First-principles data

## SnSiP2 (space group R3m)
r2SCAN meta-GGA results
mass density: 3.55 g/cm3
energy relative to competing phases: 144 meV/atom

## FeRe$_{2}$O$_{6}$ (space group P4$_{2}$/mnm, #136)
r2SCAN meta-GGA results
formation energy from the elements: -1.62 eV per atom

## RbKO (space group Pnma, #62)
HSE06 hybrid DFT results
calculated E$_{g}$^dir: 3.58 eV

## LuRu3B2 (space group P6/mmm)
r2SCAN meta-GGA results
mean atomic volume: 12.9 Å³ per atom
experimental value: volume = 12.88 Å³/atom (diffraction)

## Li$_{3}$Ni$_{2}$RuO$_{6}$ (space group C2, #5)
r2SCAN+U results
formation energy from the elements: -1.65 eV per atom

## Lu$_{2}$O$_{2}$(SeO$_{3}$) (space group P2$_{1}$/c, #14)
HSE06 hybrid DFT results
formation energy from the elements: -2.63 eV per atom

## K2LiMnF6 (space group C2/m)
r2SCAN+U results
remark: the magnetic order is undecided
highest magnetic moment on any atom: 3.29 μ_B
saturation magnetization: 0.35 T
energy gain of the FM state over the most stable alternative spin configuration: 0.0 meV per magnetic atom

## lithium metasilicate (space group Cmc2$_{1}$, #36)
HSE06 hybrid DFT results
mean atomic volume: 9.8 Å³ per atom
experimental value: volume = 9.84 Å³/atom (diffraction)

## MgAg$_{2}$Sn (space group Pmma, #51)
DFT (PBE) results
mean atomic volume: 20.1 Å³ per atom

## Pt$_{4}$Sn$_{6}$Sb$_{3}$Te$_{3}$ (space group R3, #146)
r2SCAN meta-GGA results
top of the filled d band: -2.87 eV

## CoAlSi (space group F-43m, #216)
r2SCAN+rVV10 results
occupied Co d-band center: -1.84 eV

## Na6BiH2Cl (space group Pmn21)
r2SCAN meta-GGA results
electronic contribution to the dielectric constant from r2SCAN: 4.58